DFT results

orthorhombic Sr₃Fe₂O₅ (Immm), +0.5% equibiaxial strain in (001); HSEsol; largest spin moment on one atom: 3.350 μB; vs measured: Sr3Fe2O5 (Immm): ordered moment 2.76 μB (for Fe, at 1.4 K, by neutron diffraction, on a powder)
tetragonal Sr₂HfMnO₆ (P4/mmm), -1.2% equibiaxial strain in (001); PBEsol (remark: not the ground state); largest spin moment on one atom: 2.649 μB; energy relative to the unstrained cell: 4.818 meV/atom; mean in-plane stress, positive in tension: -5.095 GPa
orthorhombic MgCoO₂ (Pmn2₁); PBEsol+U (remark: not the ground state); largest spin moment on one atom: 2.665 μB
monoclinic Tl₂FeF₅ (C2/c); PBE+U; largest spin moment on one atom: 4.410 μB
trigonal gadolinium oxide (P3̄m1), using the La₂O₃ cell parameters; WC; largest spin moment on one atom: 6.912 μB
Ta2VO6 (P42/mnm), spins ferromagnetic; r²SCAN; largest spin moment on one atom: 1.944 μB
tetragonal RuWO₅ (I4mm), using the SnWO₅ cell parameters; PBEsol (remark: doubtful); largest spin moment on one atom: 1.520 μB
cubic Ru₃HgC (Pm3̄m); PBEsol (remark: doubtful); largest spin moment on one atom: 0.004 μB
Ba2Zr2Ni3O8 (I4/mmm); PBE (remark: doubtful); largest spin moment on one atom: 0.236 μB
tetragonal AgCoFeF₆ (P4₂nm); r²SCAN; largest spin moment on one atom: 4.240 μB
CrSn9O20 (C2/m); r²SCAN; largest spin moment on one atom: 2.150 μB
cubic TmAu (Pm3̄m), using the TmHg cell parameters; r²SCAN; largest spin moment on one atom: 1.457 μB
Ge2V2Te5 (P-3m1), P-3m1 order with 43% unlike pairs; HSEsol; largest spin moment on one atom: 2.495 μB
hexagonal Cs₃Cr₂F₉ (P6₃/mmc); r²SCAN; largest spin moment on one atom: 2.840 μB
rhombohedral AuRuC₂O₆ (R3̄); LDA (remark: doubtful); largest spin moment on one atom: 0.610 μB
rhombohedral SrFe₂ZrO₆ (R32); PBEsol; largest spin moment on one atom: 3.685 μB